DFT results

Within r2SCAN, Ca2Pt2Ga (No. 71) is found to have a ΔH_f of -1.03 eV/atom.
Li2Ni3P (No. 164) was studied in PBE, where its ΔH_f equals -0.32 eV/atom.
spinel HgAl2S4 was studied in r2SCAN, where its ΔH_f equals -0.97 eV/atom.
Within PBEsol, Li2TbGa (No. 225) is found to have a ΔH_f of -0.28 eV/atom.
CaMgSi (No. 62) was studied in r2SCAN+rVV10, where its ΔH_f equals -0.51 eV/atom.
Within r2SCAN, RbLuS2 (No. 166) is found to have a ΔH_f of -2.10 eV/atom.
Within r2SCAN, K2Li3TlO4 (No. 2) is found to have a ΔH_f of -1.55 eV/atom.
AgPb4Te4I (No. 87) was studied in r2SCAN+rVV10, where its ΔH_f equals -0.43 eV/atom.
Within r2SCAN, SrLaCu2Sb2 (No. 164) is found to have a ΔH_f of -0.88 eV/atom.
PON (No. 46) was studied in HSE06, where its ΔH_f equals -1.20 eV/atom. As measured, PON (alloy, I-42d) has a formation enthalpy of -371.7 kJ/mol (298 K, high-temperature solution calorimetry in sodium molybdate melt).
Within r2SCAN+rVV10, Rb6CdBr8F32 (P422) is found to have a ΔH_f of -1.67 eV/atom.
Within r2SCAN, ErVO4 (No. 88) is found to have a ΔH_f of -3.30 eV/atom.
K4BeSb2 (No. 166) was studied in r2SCAN+rVV10, where its ΔH_f equals -0.48 eV/atom.
Within r2SCAN, NaBiTi2O6 (No. 146) is found to have a ΔH_f of -2.64 eV/atom.
BaYAgTe3 (No. 63) was studied in HSE06+D3, where its ΔH_f equals -1.52 eV/atom.
Te3O8 (No. 5) was studied in r2SCAN+rVV10, where its ΔH_f equals -1.03 eV/atom.
Within rev-vdW-DF2, TaMoPt4 (No. 47) is found to have a ΔH_f of -0.57 eV/atom.
Bi2HgO4 (No. 12) was studied in r2SCAN+D4, where its ΔH_f equals -1.05 eV/atom.
BaB2S4 (I422) was studied in r2SCAN+rVV10, where its ΔH_f equals -1.13 eV/atom.
Within r2SCAN+rVV10, Cs2K8U5O20 (I4/mmm) is found to have a ΔH_f of -2.87 eV/atom.
Within r2SCAN, Ba2PtIrN2 (P4/mmm) is found to have a ΔH_f of -0.75 eV/atom.
Na2MgPb (P63/mmc) was studied in r2SCAN, where its ΔH_f equals -0.25 eV/atom.
Within r2SCAN, Ge2SbP3 (No. 62) is found to have a ΔH_f of -0.01 eV/atom.
ZrAgSn (No. 186) was studied in r2SCAN, where its ΔH_f equals -0.30 eV/atom.
Within r2SCAN, BaCa2GeF2 (No. 164) is found to have a ΔH_f of -2.40 eV/atom.
SbBr3 (No. 63) was studied in r2SCAN+rVV10, where its ΔH_f equals -0.58 eV/atom. In the lab, SbBr3 (phase not stated) shows a formation enthalpy of -260 kJ/mol (298 K).
Within r2SCAN, AgBiS2 (No. 166) is found to have a ΔH_f of -0.31 eV/atom. Experimentally, AgBiS2 (phase not stated) has a formation enthalpy of -118.6 kJ/mol, or -0.3073 eV/atom (298 K, EMF).
Within r2SCAN, MgBeF4 (No. 63) is found to have a ΔH_f of -3.62 eV/atom.
LaMnH9 (No. 187) was studied in PBEsol, where its ΔH_f equals -0.28 eV/atom.
Within r2SCAN, Y2(CO3)2(SO4) (No. 43) is found to have a ΔH_f of -2.36 eV/atom.
Within r2SCAN, LiZnSi2P (R3m) is found to have a ΔH_f of -0.21 eV/atom.
Cd2As3I (No. 15) was studied in r2SCAN+rVV10, where its ΔH_f equals -0.29 eV/atom.